{"compound": "Cd2KTe4Y", "space_group": "P-3m1, #164", "method": "r2SCAN+rVV10", "volume [Å³ per atom]": 35}
{"compound": "Br3OTa", "space_group": "P4_2/mnm, #136", "method": "r2SCAN meta-GGA", "density [g/cm³]": 5.24, "energy above competing phases [meV/atom]": -13, "cohesive energy [eV/atom]": 4.62}
{"compound": "CaHf2O6Pt", "space_group": "Cmmm, #65", "method": "r2SCAN meta-GGA", "shear modulus [GPa]": 76, "Young's modulus [GPa]": 200}
{"compound": "BNbRu", "space_group": "Pmma, #51", "system": "(201) surface", "method": "r2SCAN meta-GGA", "work function [eV]": 4.5}
{"compound": "YTa3O9", "space_group": "P21/m", "method": "r2SCAN meta-GGA", "density [g/cm³]": 8.01, "energy above competing phases [meV/atom]": 1, "cohesive energy [eV/atom]": 7.43}
{"compound": "Al2La2O7Ra", "space_group": "I4/mmm, #139", "method": "HSE06 hybrid DFT", "volume [Å³ per atom]": 13}
{"compound": "InSiAsO6", "space_group": "P2/m", "method": "HSE06 hybrid DFT", "calculated least direct gap [eV]": 4.64, "calculated band gap with spin-orbit coupling [eV]": 4.41, "density [g/cm³]": 5.84, "energy above competing phases [meV/atom]": 45}
{"compound": "LiS2Ti", "space_group": "P6_3/mmc, #194", "method": "r2SCAN meta-GGA", "volume [Å³ per atom]": 16, "experiment": "LiS2Ti (P-3m1): volume 16.03 Å³/atom (diffraction)"}
{"compound": "Cu2Te2V", "space_group": "R-3m, #166", "method": "HSE06+D3", "net moment [μB per atom]": 0.0}
{"compound": "Ca4HfN4", "space_group": "P-1, #2", "method": "r2SCAN meta-GGA", "density [g/cm³]": 4.34, "energy above competing phases [meV/atom]": -16, "cohesive energy [eV/atom]": 5.11}
{"compound": "GdNb3O6", "space_group": "P6_322, #182", "system": "(11-22) surface", "method": "r2SCAN meta-GGA", "remark": "may be polar", "surface energy [J/m²]": 1.9}
{"compound": "BaHf2Sn4", "space_group": "I4/mmm, #139", "method": "r2SCAN meta-GGA", "density [g/cm³]": 8.86, "cohesive energy [eV/atom]": 4.25, "states at Fermi level [per eV per atom]": 0.698}